Simulation summary

| Formula | Symmetry | Case | Functional | Remark | me* [mₑ] | lab value |
|---|---|---|---|---|---|---|
| TiSiC2 | P3m1 | -1% uniaxial strain along [0001] | GGA-PBEsol | doubtful | 0.25 | - |
| AlBN2 | R3m | - | GGA-PBE | - | 0.43 | - |
| ordered Ga0.5Al0.5P | P-4m2 | (001) in-plane biaxial strain of +2% | WC | - | 0.28 | - |
| CaF2 | Fm-3m | - | LDA | - | 0.54 | - |
| cubic BAs | F-43m | at 5 GPa | GLLB-SC | - | 0.29 | - |
| SbCuS2 | P3m1 | - | revPBE | - | 0.16 | - |
| ordered In0.5Al0.5N | Pmc2_1 | same cell size and shape as GaAlN2 | GGA-PBE | - | 0.28 | - |
| NaCl-type SrS | - | - | LDA | - | 0.38 | - |
| wurtzite BP | - | (11-20) in-plane biaxial strain of +1.6% | GFN1-xTB (tight binding) | doubtful | 0.55 | unstrained BP (zincblende, F-43m): electron mass = 0.67 m_e (300 K) |
| α-AlF3 | R-3c | on the lattice of GaF3 | GLLB-SC | - | 0.61 | - |
| Zn2HgSSe2 | I-4m2 | - | PBE+D4 | - | 0.05 | - |
| 3C-GaP | - | - | revPBE | - | 0.32 | electron mass = 0.254 m_e |
| B2NP | I-42d | (110) in-plane biaxial strain of +0.5% | vdW-DF-C09 | - | 0.34 | - |
| zinc-blende ZnS | F-43m | - | GLLB-SC | - | 0.20 | electron mass = 0.2 m_e (infrared cyclotron resonance in pulsed fields) |
| CuAu-ordered Ga0.5Al0.5N | P-4m2 | - | LDA | - | 0.29 | - |
| zinc-blende ZnSe | - | - | GGA-PBEsol | - | 0.09 | electron mass = 0.17 m_e (zincblende, 300 K, density-of-states) |
| MgGeO3 | R-3c | - | GGA-PBEsol | - | 0.31 | - |
| rock-salt CaSe | - | - | GGA-PBEsol | - | 0.37 | - |
| zinc-blende InP | - | (001) in-plane biaxial strain of -1.5% | LDA | - | 0.04 | unstrained InP (F-43m): electron mass = 0.077 m_e (at Γ) |
| antifluorite Na2Se | - | - | PBE+D3 | - | 0.23 | - |
| sphalerite ZnTe | - | under 0.5 GPa pressure | GGA-PBEsol | - | 0.09 | ZnTe (cubic (Td), F-43m) at ambient pressure: electron mass = 0.12 m_e (single crystal) |
| GaBAs2 | P-4m2 | - | GGA-PBEsol | - | 0.24 | - |
| ordered Sc0.5Al0.5N | R-3m | - | WC | - | 0.36 | - |
| beta-cristobalite-type GeO2 | I-42d | - | GGA-PBEsol | - | 0.49 | - |
| rock-salt CaS | Fm-3m | under uniaxial strain of +2.4% in the [001] direction | GLLB-SC | doubtful | 0.44 | - |
| rhombohedral BaTiO3 | R3m | - | GGA-PBE | - | 0.94 | BaTiO3 (P4mm): electron mass = 6.5 m_e (n-type) |
| anatase (TiO2) | - | under 5 GPa pressure | GFN1-xTB (tight binding) | doubtful | 0.98 | TiO2 (anatase, I41/amd) at ambient pressure: electron mass = 1 m_e (smallest effective mass, slightly oxygen-deficient) |
| AlGa2P2Sb | I-4m2 | - | WC | - | 0.10 | - |
| berndtite (SnS2) | P-3m1 | (0001) in-plane biaxial strain of +0.75% | LDA | - | 0.35 | - |
| Li2SiN2 | I4/mmm | same cell size and shape as Li2CN2 | GGA-PBE | - | 0.42 | - |
| C | Fd-3m | -1.6% biaxial strain in the (001) plane | WC | - | 0.39 | unstrained C (diamond, Fd-3m): electron mass = 0.386 m_e (single crystal, conductivity, time-resolved cyclotron resonance) |
| zinc-blende BeS | - | under uniaxial strain of +2.4% in the [111] direction | r²SCAN | - | 0.37 | - |